| Formula | Space group | Case | Functional | Calculated band-gap energy [eV] | experiment |
|---|---|---|---|---|---|
| GaBAs$_{2}$ | #160 | - | PBE0@PBE | 1.7 | - |
| SiGe | #187 | - | PBE | 0.3 | Si0.5Ge0.5 (alloy, amorphous): optical gap 1.43 eV (film, hydrogenated a-Si,Ge:H, about 50 at.% Ge, magnetron sputtered, Tauc plot) |
| cubic LiI | - | under 0.5 GPa pressure | GW (G0W0 from PBE) | 6.0 | LiI (Fm-3m) at ambient pressure: band gap 5.9 eV |
| rock-salt LiCl | Fm-3m | - | GW (G0W0 from PBE) | 9.2 | band gap 9.4 eV |
| TaP | #43 | - | PBEsol | 0.0 | TaP (I41md): band gap 0 eV (metallic, no gap) |
| BaSr$_{3}$F$_{8}$ | #221 | - | PBEsol | 6.5 | - |
| w-BN | #186 | - | HSE06 | 6.5 | BN (phase not stated): band gap 6.0 eV |
| ScInYN$_{3}$ | #156 | - | HSE06 | 2.2 | - |
| AlNbC$_{2}$ | #156 | - | r2SCAN | 0.0 | - |
| zinc-blende ZnSe | - | - | HSE06 | 2.5 | band gap 2.67 eV (cubic, 300 K) |
| SrFBr | #129 | cell parameters taken from SrFCl | HSE06@PBE | 6.2 | - |
| rock-salt SrO | #225 | - | HSE06@PBE | 5.0 | band gap 5.8 eV |
| NiAs-type SnCu | - | - | r2SCAN | 0.0 | - |
| ceria (CeO$_{2}$) | - | +2% uniaxial deformation along [111], cell otherwise fixed | WC | 1.9 | unstrained CeO2 (fluorite, Fm-3m): band gap 3.2 eV (single crystal, UV-visible absorption) |
| Na$_{3}$LiI$_{4}$ | #221 | - | PBE | 3.7 | - |
| Rb$_{2}$PtSe$_{2}$ | #71 | - | BLYP | 1.0 | - |
| AlBP2 | P3m1 | +1% biaxial strain in the (11-20) plane | HSE06@PBE | 1.0 | - |
| antifluorite Li$_{2}$Se | - | - | GW (G0W0 from PBEsol) | 4.3 | - |
| α-Ge | - | ε$_{biax}$ = -0.75% in the (001) plane | PBEsol | 0.0 | - |
| zinc-blende ZnS | - | - | HSE06@PBE | 3.4 | band gap 3.7 eV (zinc blende) |
| RuB$_{2}$ | #70 | - | PBEsol | 0.0 | RuB2 (Pmmn): band gap 0 eV (a metal, no gap) |
| YAgO$_{2}$ | #194 | - | HSE06 | 3.7 | - |
| Al2BP3 | P3m1 | -1.6% biaxial strain in the (0001) plane | HSE06 | 1.4 | - |
| wurtzite AlN | P63mc | +1.5% biaxial strain in the (0001) plane | r2SCAN | 4.6 | unstrained AlN (2H, P63mc): band gap 6.2 eV (direct) |